1. KPtF3 (Pm-3m, #221): PET-MAD-S 1.6 (machine-learned potential) (remark: without LO-TO splitting) highest Γ-point phonon frequency 454 cm-1
2. Mo3VS7Te (Pm, #6): optPBE-vdW volume per atom 19.5 Å³/atom
3. CaAs (P-62m, #189): PBEsol electronic density of states near the Fermi level (within about 0.4 eV) 0.142 states/eV per atom, shear modulus (VRH average) 30.24 GPa, Young's modulus (Voigt–Reuss–Hill average) 75.55 GPa, stiffness matrix element C11 88.77 GPa, stiffness matrix element C12 37.31 GPa, stiffness matrix element C13 25.66 GPa
4. KAgO2 (Pmmm, #47): PET-MAD-S 1.6 (machine-learned potential) volume per atom 15.5 Å³/atom
5. Ca2AsI (P3m1, #156), +3.38% shear strain between [0001] and [1-100]: GW (G0W0@PBE) calculated direct gap Eg,dir 2.958 eV
6. Mo2MnS2Se4 (P3m1, #156): LDA (remark: not the ground state) calculated band gap 0.00 eV
7. Zr4SnC2Sb (P-6m2): LDA electronic density of states near the Fermi level (within about 0.2 eV) 0.505 states/eV per atom
8. Pb2NbIrO6 (Fm-3m): r2SCAN average electron effective mass 0.29 m_e
9. BaCaN4 (C2, #5), +1.5% shear strain between [001] and [010]: HSE06 calculated band gap 0.00 eV
10. Sn2MnTe4 (R-3m, #166): r2SCAN+rVV10 formation energy from the elements -0.34 eV per atom
11. bcc Fe (Im-3m), spins parallel: PBEsol net magnetization 2.13 μ_B/atom [measured: Fe (α, bcc, Im-3m): saturation moment per atom 2.216 μB]
12. Co2PtNi (Amm2, #38), -1.5% biaxial strain in the (100) plane: EAM (force field) volume per atom 11.4 Å³/atom
13. LaIr2Ga2 (P4/nmm, #129): SCAN (remark: doubtful: it includes the strain energy of another functional's geometry) formation energy from the elements -0.86 eV per atom
14. SrPtCuGa2 (P4/nmm, #129), +0.5% biaxial strain in the (001) plane: PBEsol volume per atom 19.0 Å³/atom
15. MnCu4Al5 (P4/mmm, #123), -2.25% biaxial strain in the (100) plane: PBEsol cell parameter along the c axis 14.15 angstrom, density 5.842 g/cc, mean NN distance 2.525 angstrom, d_min(Cu–first shell) 2.534 angstrom, longest Cu–neighbour distance in the first coordination sphere 3.075 angstrom, strain perpendicular to the (100) plane 3.669 %
16. K2SrPbSi2O7 (P3, #143): SevenNet-0 (machine-learned potential) volume per atom 17.7 Å³/atom
17. CaPbCl4 (C2/m, #12): rev-vdW-DF2 frequency of the lowest Γ-point optical mode (negative values denote imaginary frequencies) 34.01 cm-1
18. Cs2TiF2Br4 (C2/m, #12): HSE06 calculated band gap 2.87 eV
19. Hf2V (C2/m, #12): PET-OMat-S (machine-learned potential) (remark: doubtful: the cell is unstable against strain in DFT) bulk modulus 104 GPa
20. SrCaO2 (R-3m, #166), +1% biaxial strain in the (0001) plane: HSE06 average electron effective mass 0.53 m_e
21. Zr3Bi2Sn (Cmcm, #63): PBEsol frequency of the lowest Γ-point optical mode (negative values denote imaginary frequencies) 29.04 cm-1
22. Ta2Sn2S7Se (P3m1, #156), +3% shear strain between [11-20] and [1-100]: r2SCAN calculated band gap 0.00 eV
23. Ag2CuAl5 (Cmmm, #65), -0.75% biaxial strain in the (010) plane: EAM (force field) strain-induced change in total energy 0.662 meV per atom, avg. in-plane stress (+ = tension) -0.883 GPa
24. Sr2In6Ge (P-3m1, #164): r2SCAN stiffness matrix element C33 63.50 GPa, stiffness matrix element C44 19.04 GPa, ν_VRH 0.315, longitudinal wave velocity of the polycrystalline aggregate 3.256 km s⁻¹, isotropic aggregate VS 1.693 km s⁻¹, Debye characteristic temperature from elastic data 186.5 K
25. MgZn7S5Se3 (P3m1, #156): HSE06 calculated band gap 2.70 eV
26. YSc3O6 (R-3, #148): TASK calculated band gap 5.46 eV
27. Sc3Ni2Ag (P4/mmm), -2.4% biaxial strain in the (100) plane: r2SCAN volume per atom 16.7 Å³/atom
28. Fe4PtNi5 (C2/m, #12): PBEsol lattice parameter a 12.87 angstrom, lattice parameter b 3.532 angstrom, cell parameter along the c axis 5.050 angstrom, density 10.49 g/cc, mean NN distance 2.455 angstrom, β (conventional cell) 101.0 °
29. Ta2VO6 (P42/mnm, #136), -1% biaxial strain in the (100) plane: mBEEF (remark: not the ground state) largest local magnetic moment (spin contribution) 2.509 Bohr magnetons, strain-induced change in total energy 2.550 meV per atom, avg. in-plane stress (+ = tension) -2.987 GPa
30. Pd4Au5 (I4/mmm, #139): EAM (force field) volume per atom 16.0 Å³/atom
31. V5Ru4Ir (P4/mmm): BLYP electronic density of states near the Fermi level (within about 0.2 eV) 1.430 states/eV per atom
32. RbUF6 (R-3, #148): SevenNet-0 (machine-learned potential) formation energy from the elements -3.42 eV per atom [measured: RbUF6 (C2/m): formation enthalpy -2720 kJ/mol, or -3.53 eV/atom (298.15 K, solution calorimetry)]